First-principles data

Measurements on In2Te3 (F-43m) find a band gap of 1.0 eV (298 K). Bi2Te3-type In2Te3 in No. 166 was studied in hybrid DFT (HSE06), where its computed bandgap energy equals 0.00 eV. Within r²SCANh, ScInZnSe3 in Cmcm is found to have a computed bandgap energy of 1.91 eV. In the lab, unstrained AlSb (phase not stated) shows a band gap of 1.6 eV (indirect, conduction minimum at X). AlSb in P42/mnm (-1.5% uniaxial strain along [110]) was studied in DFT (r2SCAN), where its computed bandgap energy equals 0.98 eV. Within MS-PBEl, RbKBaSrCl6 in No. 146 is found to have a computed bandgap energy of 6.03 eV. MgAu2O4 in No. 88 was studied in r²SCAN50, where its computed bandgap energy equals 6.17 eV. V5MoSi2 in No. 115 was studied in r²SCAN+SOC, where its computed bandgap energy equals 0.00 eV. Pb4Zr3O10 in No. 139 was studied in LDA (VWN), where its computed bandgap energy equals 2.08 eV. Within hybrid DFT (HSE06), Zr2Ti in No. 139 is found to have a computed bandgap energy of 0.00 eV. MgBe3P2N6 in No. 1 was studied in DFT (r2SCAN), where its computed bandgap energy equals 5.42 eV. Within rMS-RPBEl, MgZnHgO3 in No. 10 (-2% [001] uniaxial strain) is found to have a computed bandgap energy of 1.15 eV. ScNb2B4 in Immm was studied in hybrid DFT (HSE06), where its computed bandgap energy equals 0.00 eV. Nb2GaC MAX phase in No. 194 (+1.6% (10-10) biaxial strain) was studied in PBEsol+DMFT, where its computed bandgap energy equals 0.00 eV. Ga2AlP3 in No. 21 (with the lattice vectors of Ga2AlAs3) was studied in DD-RSH-CAM, where its computed bandgap energy equals 2.13 eV. Ba3CaTa2O9 in No. 164 was studied in DFT (r2SCAN), where its computed bandgap energy equals 3.86 eV. GaSiTe3 in No. 12 was studied in hybrid DFT (HSE06), where its computed bandgap energy equals 0.74 eV. Ti4Ag3Hg in No. 139 was studied in hybrid DFT (HSE06), where its computed bandgap energy equals 0.00 eV. Within MS-PBEl, Pt3SeS3Te2 in No. 156 is found to have a computed bandgap energy of 0.00 eV. Within DFT (r2SCAN), RbCdSbBr3Cl3 in No. 1 (+1.6% [100] uniaxial strain) is found to have a computed bandgap energy of 3.44 eV. Hf3STe5 in No. 156 was studied in hybrid DFT (HSE06), where its computed bandgap energy equals 0.00 eV. In experiments on GaTaO4 (P2/c), the band gap is 4.61 eV (powder, diffuse reflectance). Within GLLB-SC, wolframite-type GaTaO4 in P2/c is found to have a computed bandgap energy of 6.05 eV. NiO2F2 in P-1 (+2.4% uniaxial strain along [010]) was studied in HISS, where its computed bandgap energy equals 2.60 eV. Within HSE12s, NiInSn in No. 139 (with the lattice vectors of NiAuSn) is found to have a computed bandgap energy of 0.00 eV. Au2GeSSe2 in No. 44 was studied in DFT (r2SCAN), where its computed bandgap energy equals 0.00 eV. K2MgSiS4 in No. 121 was studied in DFT (LDA), where its computed bandgap energy equals 3.36 eV.